Zr2NbIn (space group P4/mmm) by optB86b-vdW → calculated band gap 0.00 eV
monoclinic In$_2$Sn (space group C2/m, No. 12) by BEEF-vdW → calculated band gap 0.00 eV
tetragonal Ta$_3$Si (space group I-4, No. 82) by OFR2 → calculated band gap 0.00 eV; vs expt.: Ta3Si (A15, Pm-3n): band gap = 0 eV (a metal, no gap)
TiTaMnIr, (110)-oriented film, t ≈ 9 Å, outermost Ir atoms replaced with Co by SCAN+rVV10 (remark: doubtful) → calculated band gap 0.00 eV
orthorhombic MgZr$_2$N$_3$ (space group Pnma, No. 62) by HSEsol → calculated band gap 0.00 eV
cubic PuRh$_3$(111) surface (space group Pm-3m, No. 221), 11.4 Å slab by DFT (r2SCAN) → calculated band gap 0.00 eV; vs expt.: bulk PuRh3 (AuCu3 type, Pm-3m): band gap = 0 eV (metallic, no gap)
tetragonal Al$_3$GaP$_2$As$_2$ (space group I4/mmm, No. 139) by hybrid DFT (HSE06) → calculated band gap 0.00 eV
Mo$_2$GaC, (10-10)-oriented film, t ≈ 8 Å, outermost Ga atoms replaced with Sn by HISS → calculated band gap 0.00 eV
rhombohedral ZrS$_2$ (space group R-3m, No. 166), isolated sheet, layer number N = 1 by N12 → calculated band gap 1.28 eV; vs expt.: bulk ZrS2 (C6, P-3m1): band gap = 1.68 eV (indirect)
Ba2Pt6SiAs (space group R-3m), (11-20) surface, 6.7 Å film by HISS → calculated band gap 0.00 eV
monoclinic Ca$_3$Pt$_4$Ga$_2$ (space group C2/m, No. 12) by DFT (LDA) → calculated band gap 0.00 eV
monoclinic RuPS (space group P2$_1$/c, No. 14) by hybrid DFT (HSE06) → calculated band gap 1.33 eV
tetragonal MgY$_2$Au(110) surface (space group P4/mmm, No. 123), 12.9 Å slab by HISS+SOC → calculated band gap 0.00 eV
HfGeO4 (space group I41/amd) by DFT (LDA) → calculated band gap 4.04 eV
ScAuSn, (10-10)-oriented film, film thickness ~8 Å, plane indexed on the ordered lattice, Cu replacing the outermost Au atoms by DFT-PBEsol → calculated band gap 0.00 eV
trigonal RuIr$_2$Si$_2$ (space group P-3m1, No. 164) by vdW-DF-C09 → calculated band gap 0.00 eV
Cd2SePo (space group I-42d) by hybrid DFT (HSE06) → calculated band gap 0.61 eV
orthorhombic Zr$_3$RhN(110) surface (space group Cmcm, No. 63), 9.4 Å slab by hybrid DFT (HSE06) → calculated band gap 0.00 eV
tetragonal GaB$_4$As$_4$Sb (space group I-4, No. 82) by optPBE-vdW → calculated band gap 1.05 eV
orthorhombic Al$_3$PAs$_2$(010) surface (space group Cmc2$_1$, No. 36), 10.3 Å slab by HSE12 → calculated band gap 2.54 eV
orthorhombic YAsO(100) surface (space group Imm2, No. 44), 9.8 Å slab by DFT (LDA) → calculated band gap 0.00 eV
trigonal Au$_3$Ag$_3$In$_2$(11-20) surface (space group P3m1, No. 156), 7.4 Å slab by DFT-PBEsol → calculated band gap 0.00 eV
hexagonal La$_2$CrAl$_3$(10-10) surface (space group P6$_3$/mmc, No. 194), 4.9 Å slab by hybrid DFT (HSE06) → calculated band gap 0.00 eV
tetragonal Nb$_2$Rh(101) surface (space group I4/mcm, No. 140), 4.0 Å slab by hybrid DFT (HSE06) → calculated band gap 0.00 eV
orthorhombic Co$_2$Pd$_6$Ni(100) surface (space group Fmmm, No. 69), 7.6 Å slab by DFT-PBEsol → calculated band gap 0.00 eV
monoclinic AgGaSTe(010) surface (space group Cc, No. 9), 8.4 Å slab by HISS → calculated band gap 2.61 eV
orthorhombic MnFe$_5$Ni$_4$ (space group Pmmm, No. 47) by DFT (r2SCAN) → calculated band gap 0.00 eV
A15 V$_3$Pt by AM05 → calculated band gap 0.00 eV; vs expt.: band gap = 0 eV (a metal, no gap)
RbNiInCl6 (11-20) (space group No. 149), 12.7 Å thick film by hybrid DFT (HSE06) → calculated band gap 3.90 eV
double perovskite Sr2CoWO6(100) surface (space group I4/m), 11.0 Å thick film by hybrid DFT (HSE06) (remark: not the ground state) → calculated band gap 2.23 eV
HfPtS4 (space group C2/m), sheet, 1 layer by HSE06+D3(BJ) → calculated band gap 2.19 eV
VTaC2 (space group C2/m), (100) surface, 19.4 Å film by hybrid DFT (HSE06) → calculated band gap 0.00 eV